- galena (PbS): r²SCAN lattice parameter a 5.974 Å, ρ_calc 7.453 g/cm^3, mean NN distance 2.987 Å, smallest interatomic separation 2.987 Å; vs lab value: a = 5.94 Å (cubic), density = 7500 kg/m³ (cubic, 299 K)
- RbMg2AsS (I-4m2): GGA-PBE lattice parameter a 4.657 Å, c-axis lattice parameter 14.34 Å, ρ_calc 2.575 g/cm^3, mean NN distance 2.607 Å, avg. distance from Rb to its 4 NNs 3.293 Å
- cubic perovskite BaRuO3 (Pm-3m, cubic): GGA-PBE lattice parameter a 4.042 Å, ρ_calc 7.203 g/cm^3, mean NN distance 2.188 Å, avg. distance from Ba to its 12 NNs 2.858 Å; vs lab value: a = 4.006 Å (powder X-ray diffraction)
- TaNbCN (P3m1, trigonal), O dopant on a N site (O_N), biaxial ε∥ = -0.5% on (0001), 11.1% O: GGA-PBE lattice parameter a 3.020 Å, c-axis lattice parameter 5.534 Å, average distance from the dopant site to its 6 nearest neighbors 2.288 Å, lattice volume change on a per-atom basis 0.383 %
- MgGeN2 (P3m1, trigonal), ε_biaxial = +2%, strain plane (0001) in the ordered-cell basis: GGA-PBEsol lattice parameter a 3.273 Å, c-axis lattice parameter 5.316 Å
- Ta3CN2 (Cm, monoclinic): GGA-PBEsol lattice parameter a 7.676 Å, b-axis length 2.957 Å, c-axis lattice parameter 5.863 Å
- magnesium lead sulfide MgPb7S8 (P2/m, monoclinic), Ga dopant on a Pb site (Ga_Pb) (site 3 of 5), 14.3% Ga-doped: GGA-PBEsol lattice parameter a 7.065 Å, b-axis length 4.050 Å, c-axis lattice parameter 13.38 Å, average distance from the dopant site to its 6 nearest neighbors 2.687 Å, lattice volume change on a per-atom basis -4.567 %
- Pb2HfSnO6 (Pmm2): GGA-PBEsol lattice parameter a 4.099 Å, b-axis length 8.152 Å, c-axis lattice parameter 4.168 Å, ρ_calc 9.628 g/cm^3, mean NN distance 2.128 Å, avg. distance from Sn to its 6 NNs 2.061 Å
- InGa2Al2As5 (Cm), S substituting for As (next to 3 Ga and 1 In), 1 in 15: GGA-PBEsol lattice parameter a 7.071 Å, b-axis length 4.069 Å, c-axis lattice parameter 16.77 Å, average distance from the dopant site to its 4 nearest neighbors 2.529 Å, lattice volume change on a per-atom basis 0.324 %
- AgIn2 intermetallic, (101) slab, slab thickness of about 9 Å: GGA-PBE lattice parameter a 5.710 Å, b-axis length 5.710 Å, mean NN distance 2.908 Å, geometric thickness (center to center of the outermost atoms) 7.501 Å
- SnGe9Si2 (P3m1), Sb substituting for Sn, 1 in 4: GGA-PBEsol lattice parameter a 4.023 Å, c-axis lattice parameter 19.97 Å, average distance from the dopant site to its 4 nearest neighbors 2.633 Å, lattice volume change on a per-atom basis 0.250 %
- In4SiGe3O14 (R-3m, rhombohedral), Ga dopant on a Ge site (Ga_Ge), 1-in-6 replacement: GGA-PBE lattice parameter a 6.990 Å, c-axis lattice parameter 16.84 Å, average distance from the dopant site to its 6 nearest neighbors 2.002 Å, lattice volume change on a per-atom basis 0.808 %
- zinc tin oxide Zn2Sn3O8 (P6_3mc, hexagonal), In dopant on a Zn site (In_Zn) (6-fold site), 1-in-4 replacement: GGA-PBEsol lattice parameter a 6.319 Å, c-axis lattice parameter 9.539 Å, average distance from the dopant site to its 6 nearest neighbors 2.206 Å, lattice volume change on a per-atom basis 4.207 %
- InGaSe2 (P4/mmm), I substituting for Se (next to 2 Ga and 4 In), 1 in 16: r²SCAN lattice parameter a 4.065 Å, c-axis lattice parameter 5.745 Å, average distance from the dopant site to its 6 nearest neighbors 3.035 Å, lattice volume change on a per-atom basis 3.040 %
- rutile MgF2 (P4_2/mnm, tetragonal), Sb dopant on a Mg site (Sb_Mg), doped at 1 in 8, biaxially strained by +1.5% in the (001) plane: GGA-PBE lattice parameter a 4.754 Å, c-axis lattice parameter 3.232 Å, average distance from the dopant site to its 6 nearest neighbors 2.339 Å, lattice volume change on a per-atom basis 5.687 %
- W2Mo2S5Se3 (P3m1), Sb substituting for W (site 1 of 2), 1 in 6: PBE+D3(BJ) lattice parameter a 3.251 Å, c-axis lattice parameter 24.49 Å, average distance from the dopant site to its 6 nearest neighbors 2.601 Å, lattice volume change on a per-atom basis 2.479 %
- barium sulfide Ba2S3 (I4_1md, tetragonal): r²SCAN lattice parameter a 6.012 Å, c-axis lattice parameter 16.11 Å, ρ_calc 4.231 g/cm^3, mean NN distance 2.702 Å, avg. distance from Ba to its 5 NNs 3.178 Å; vs lab value: a = 6.112, c = 15.95 Å (single crystal, X-ray diffraction), density = 4.13 g/cm³ (single crystal, X-ray density, X-ray diffraction)
- Ta2NbGe3Si3 (C2): GGA-PBEsol lattice parameter a 4.852 Å, b-axis length 8.418 Å, c-axis lattice parameter 6.655 Å, ρ_calc 9.249 g/cm^3, mean NN distance 2.600 Å, lattice angle β of the conventional cell 90.13 °
- Mo2SeTe3 (Pmm2): rev-vdW-DF2 lattice parameter a 3.476 Å, b-axis length 13.87 Å, c-axis lattice parameter 6.016 Å
- iridium tin oxide Ir3SnO8 (P2/m, monoclinic): GGA-PBEsol lattice parameter a 4.553 Å, b-axis length 3.176 Å, c-axis lattice parameter 9.088 Å
- ZrSSe (Imma, orthorhombic), Te dopant on a Se site (Te_Se), 1-in-8 replacement: r²SCAN lattice parameter a 7.496 Å, b-axis length 7.735 Å, c-axis lattice parameter 10.60 Å, average distance from the dopant site to its 3 nearest neighbors 2.907 Å, lattice volume change on a per-atom basis 1.440 %
- magnesium zinc chloride MgZnCl4 (P2/m, monoclinic): PBE+D3(BJ) lattice parameter a 5.813 Å, b-axis length 3.581 Å, c-axis lattice parameter 6.198 Å
- HfSSe (P-3m1, trigonal), Zr dopant on a Hf site (Zr_Hf) (next to 6 S), 1-in-8 replacement: r2SCAN+D3(BJ) lattice parameter a 3.692 Å, c-axis lattice parameter 12.05 Å, average distance from the dopant site to its 6 nearest neighbors 2.573 Å, lattice volume change on a per-atom basis 0.261 %
- MgZnSiO4 (Imma, orthorhombic): r²SCAN lattice parameter a 5.694 Å, b-axis length 5.774 Å, c-axis lattice parameter 8.100 Å, ρ_calc 4.533 g/cm^3, mean NN distance 1.781 Å, avg. distance from Mg to its 6 NNs 2.070 Å